Calculated properties

[r²SCAN] Sr₂CrNbO₆ (C2/m), neutral O self-interstitial, 30-atom cell, from the pure elements (remark: not the ground state): formation enthalpy = 1.68 eV
[r²SCAN+rVV10] LaCoN₃ (C2/m), Fe on the Co site, 25% Fe (remark: doubtful: the cells may be in different spin or electronic states, so their differences needn't come from the stated change): theoretical largest eigenvalue gap in the neighborhood of the Fermi level = 0.745 eV, theoretical occupied-unoccupied gap = 0.745 eV
[r²SCAN] alpha-lithium oxide, Be on the Li site, 1 in 32: lattice parameter a = 4.574 angstrom, ⟨d⟩ from the doped site to its 4 NNs = 1.736 angstrom, change in cell volume per atom = 0.049 %
[r²SCAN] Y₄Zn₃Ga (R3̄m): near-Fermi-level density of states (DOS, window half-width ≈ 0.4 eV) = 0.693 states/eV per atom, arithmetic mean of the Voigt and Reuss shear moduli = 41.23 GPa, polycrystalline Young's modulus (Hill) = 102.6 GPa, elastic constant C11 = 130.0 GPa, elastic constant C12 = 39.88 GPa, elastic constant C13 = 31.57 GPa
[GAM] Sc4Zr2Al2SiC (I4/mmm): formation enthalpy = -0.04 eV/atom
[DD-RSH-CAM] Ga2AlB5N8 (R3m): theoretical largest eigenvalue gap in the neighborhood of the Fermi level = 4.130 eV, theoretical occupied-unoccupied gap = 4.130 eV
[HSE06] Pd₃Cu₂ (P4/mmm) (remark: doubtful: it includes the strain energy of another functional's geometry): formation enthalpy = -0.16 eV/atom
[r²SCAN] Sc₂CuSe (Cmcm), (1 1 0) surface, 10.8 Å film: work function φ = 3.02 eV
[DD-r²SCANH] hafnon (hafnium silicate): theoretical largest eigenvalue gap in the neighborhood of the Fermi level = 8.667 eV, theoretical occupied-unoccupied gap = 8.667 eV [experiment: HfSiO4 (amorphous): band gap = 6.0 eV]
[PBEsol+DMFT] Ti₂Sn (P6₃/mmc), Lu on the Ti site (11-fold site), 25% Lu: largest screened d-shell local moment in the paramagnetic phase = 0.452 μB, max. instantaneous d moment = 1.705 μB
[PBEsol] orthorhombic zinc silicon nitride (Pna2₁), Fe on the Si site, 1 in 8: substitution energy E_sub = 5.04 eV
[PBEsol] Y₄As₃Te (P6₃/mmc): near-Fermi-level density of states (DOS, window half-width ≈ 0.4 eV) = 0.244 states/eV per atom
[HSE06] Cs₂CaCdI₆ (P3̄m1): formation enthalpy = -1.53 eV/atom
[PBEsol+D3(BJ)] Ga₅PAs₂Sb₂ (Cm), (0 1 0) surface, 4.1 Å film: E_vac − E_VBM = 5.07 eV
[PBEsol] Mg₃Sc₄Rh (P4/mmm) (remark: doubtful): near-E_F spin polarization = 4.24 %
[HSE06] CoPt₅Cu₄ (P4/mmm), (1 0 1) surface, 10.8 Å film (remark: doubtful: the cells may differ in a second way, such as a distortion that only some of them made, so their differences needn't come from the stated change): net magnetization = 0.28 Bohr magnetons per atom
[MACE-MPA-0 (machine-learned potential)] MgRuO₄ (P2/c): bulk elastic modulus = 114 GPa
[r²SCAN] V2Al3 (C2/m): near-Fermi-level density of states (DOS, window half-width ≈ 0.4 eV) = 0.412 states/eV per atom
[PBEsol+DMFT] LiMoOsAl (F4̄3m): largest screened d-shell local moment in the paramagnetic phase = 0.027 μB, max. instantaneous d moment = 1.745 μB, m*/m_band = 1.059
[HSE06] FrLiPo (P4/nmm): theoretical largest eigenvalue gap in the neighborhood of the Fermi level = 1.813 eV, theoretical occupied-unoccupied gap = 1.813 eV
[PBEsol] KMg₂Cd₂As₃ (R3̄m), neutral Ar in an interstitial position, 32-atom cell, from the pure elements: formation enthalpy = 2.11 eV
[BEEF-vdW] barium magnesium fluoride (Cmc2₁), (0 1 0) surface, 14.6 Å film: electron affinity (EA) = 1.80 eV
[PBEsol] Mg₈Au₂Cu₄AlGa (P2/m): theoretical bandgap energy = 0.00 eV
[HSE06] calcium iridate (P6₃22), Rh on the Ir site, 1 in 6: near-Fermi-level density of states (DOS, window half-width ≈ 0.4 eV) = 0.293 states/eV per atom
[optB88-vdW] Mo₂Ru₃Co₂ (P3m1): near-Fermi-level density of states (DOS, window half-width ≈ 0.4 eV) = 1.078 states/eV per atom, near-E_F spin polarization = -6.41 %, largest local magnetic moment (spin contribution) = 1.425 μB
[SOGGA] In₆P₃AsSb₂ (Pm), N on the P site (site 2 of 3), 1 in 6: theoretical occupied-unoccupied gap = 0.000 eV
[PBEsol] D019 Co3Pt (P63/mmc), neutral B interstitial, 24-atom cell: near-Fermi-level density of states (DOS, window half-width ≈ 0.4 eV) = 0.918 states/eV per atom, near-E_F spin polarization = -51.90 %, total spin moment per cell = 31.64 μB, largest local magnetic moment (spin contribution) = 1.781 μB
[r²SCAN+D4] InGa₃AlP₅ (Cm), (0 1 0) surface, 5.9 Å film: theoretical smallest direct gap = 1.022 eV
[WC] alpha-silicon nitride (P31c): theoretical largest eigenvalue gap in the neighborhood of the Fermi level = 4.525 eV, theoretical occupied-unoccupied gap = 4.525 eV [experiment: optical gap = 5.6 eV (powder, diffuse reflectance edge)]
[HSE06] CaNi₄Sn₂ (I4/mcm), (1 0 1) surface, 8.1 Å film: theoretical bandgap energy = 0.00 eV
[HSE06] Li₃Tl (Fm3̄m): near-Fermi-level density of states (DOS, window half-width ≈ 0.4 eV) = 0.344 states/eV per atom
[HISS] KMgSbCl₆ (P312), (112̄0) surface, 10.0 Å film: theoretical smallest direct gap = 4.616 eV